crystal	symmetry	system	theory	remark	ω_max(Γ) [1/cm]	observed
AlZr2N	R-3m	on the lattice of Zr2InN	SevenNet-0 (machine-learned potential)	without LO-TO splitting	377	-
WV4Zr	F-43m	at 6 GPa	DFT-r2SCAN	without LO-TO splitting	358	-
Hg2Cd3STe4	R3m	-	DFT-r2SCAN	without LO-TO splitting	245	-
Cd3BaTe4	P4/mmm	-	DFT-PBEsol	without LO-TO splitting	177	-
Sn3As2SeS5	P1	+1% biaxial strain in the (010) plane	DFT-PBEsol	without LO-TO splitting	345	-
K3CsH4	I4/mmm	at 3 GPa	DFT-PBEsol	without LO-TO splitting	840	-
thortveitite-type indium disilicate	-	-1% uniaxial strain along [001]	DFT-PBEsol	without LO-TO splitting	1127	unstrained In2Si2O7 (C2/m): highest zone-centre phonon 1175 cm⁻¹ (infrared spectroscopy)
ScYAs	P4/nmm	-	PET-MAD-S 1.6 (machine-learned potential)	without LO-TO splitting	287	-
Zn3Mg2S3Te2	R3m	-1% uniaxial strain along [1-100]	DFT-HSE06	without LO-TO splitting	367	-
InZn2Ca	P4/mmm	on the lattice of CaAu2In	DFT-HSE06	without LO-TO splitting	205	-
IrNiCu2	Pmm2	-	DFT-PBEsol	without LO-TO splitting	253	-
ZrTiS2Se2	P3m1	-	r2SCAN+rVV10	without LO-TO splitting	348	-
Cu2Sb-type manganese aluminum germanide	P4/nmm	at 10 GPa	DFT-PBEsol	without LO-TO splitting	373	-
Sn2HfGeN4	Cm	+2% uniaxial strain along [010]	DFT-PBEsol	without LO-TO splitting	759	-
KLi2Sb	Fm-3m	-	HSE12	without LO-TO splitting	250	-
Mo2TaNbC4	Pmmm	-	PET-OMAD-S (machine-learned potential)	without LO-TO splitting	692	-